Simulation summary

HSE06 hybrid DFT predicts that InGaS3 (space group Cmc21) has a theoretical least direct gap of 2.92 eV and a theoretical band gap with spin-orbit coupling of 2.76 eV. Experimentally, InGaS3 (P61) has a band gap of 2.73 eV (imaging spectroscopic ellipsometry).
HSE06 hybrid DFT gives MgHg4Te5 (space group I-4) a theoretical least direct gap of 0.57 eV and a theoretical band gap with spin-orbit coupling of 0.27 eV.
HSE06 hybrid DFT predicts that Zn3Al2Te6 (space group P1) has a theoretical least direct gap of 2.30 eV and a theoretical band gap with spin-orbit coupling of 1.99 eV.
r2SCAN+U predicts that Sr2GeO4 (space group I4/mmm) has a theoretical least direct gap of 3.97 eV and a theoretical band gap with spin-orbit coupling of 3.54 eV.
HSE06 hybrid DFT predicts that PbZrO3 (space group Amm2) has a theoretical least direct gap of 3.97 eV and a theoretical band gap with spin-orbit coupling of 3.41 eV.
HSE06 hybrid DFT predicts that RbBS3 (space group P21/c) has a theoretical least direct gap of 3.59 eV.
HSE06 hybrid DFT gives Ba2Ag2Se3 (space group C2/m) a theoretical least direct gap of 2.05 eV.
HSE06 hybrid DFT gives sulvanite Cu3TaS4 a theoretical least direct gap of 3.48 eV, a density of 4.78 g/cm³ and an energy above competing phases of -88 meV/atom.
r2SCAN meta-GGA predicts that sulvanite-type Cu3TaSe4 (space group P-43m) has a theoretical least direct gap of 2.23 eV.
HSE06 hybrid DFT predicts that NdAsO4 (space group I41/a) (remark: 4f levels left out) has a theoretical least direct gap of 6.21 eV.
HSE06 hybrid DFT predicts that Zn2SnSiAs4 (space group I-4) has a theoretical least direct gap of 1.35 eV, a theoretical band gap with spin-orbit coupling of 1.23 eV, a density of 5.09 g/cm³ and an energy above competing phases of 7 meV/atom.
HSE06 hybrid DFT predicts that Hg2CdTe2S (space group Cmc21) has a theoretical least direct gap of 0.66 eV.
HSE06 hybrid DFT gives α-GeSe (space group Pnma) a theoretical least direct gap of 1.38 eV and a theoretical band gap with spin-orbit coupling of 1.36 eV. Measurements on it find a smallest direct gap of 1.15 eV (single crystal, room-temperature absorption) and a band gap of 1.13 eV (single crystal, room-temperature absorption).
HSE06 hybrid DFT gives CaLu2Te4 (space group P2/m) a theoretical least direct gap of 1.30 eV.
HSE06 hybrid DFT predicts that Mg4O3(OH)2 (space group P-3m1) has a theoretical least direct gap of 6.23 eV.
HSE06 hybrid DFT gives Sn4SI6 (space group C2/m) a theoretical least direct gap of 1.83 eV.
HSE06 hybrid DFT predicts that RbZnP (space group P63/mmc) has a theoretical least direct gap of 1.42 eV and a theoretical band gap with spin-orbit coupling of 1.40 eV.
HSE06 hybrid DFT predicts that Tb7CoI12 (space group R-3) (remark: 4f levels left out) has a theoretical least direct gap of 0.78 eV and a theoretical band gap with spin-orbit coupling of 0.72 eV.
r2SCAN meta-GGA predicts that BaMg2O3 (space group Immm) has a theoretical least direct gap of 4.03 eV.
HSE06 hybrid DFT gives K2Te (space group Fm-3m) a theoretical least direct gap of 2.99 eV and a theoretical band gap with spin-orbit coupling of 2.71 eV.
HSE06 hybrid DFT gives CsDySe2 (space group R-3m) (remark: 4f levels left out) a theoretical least direct gap of 3.39 eV and a theoretical band gap with spin-orbit coupling of 2.46 eV.
r2SCAN+U gives LiMnSi2O6 (space group P-1) a theoretical least direct gap of 1.54 eV.
HSE06 hybrid DFT gives KCuHfS3 (space group Cmcm) a theoretical least direct gap of 1.72 eV, a theoretical band gap with spin-orbit coupling of 1.69 eV, a density of 4.83 g/cm³ and an energy above competing phases of -51 meV/atom. Experiment gives KCuHfS3 (Cmcm) a band gap of 1.7 eV (powder, diffuse reflectance).
HSE06 hybrid DFT predicts that BaCaTe4 (space group I422) has a theoretical least direct gap of 1.93 eV.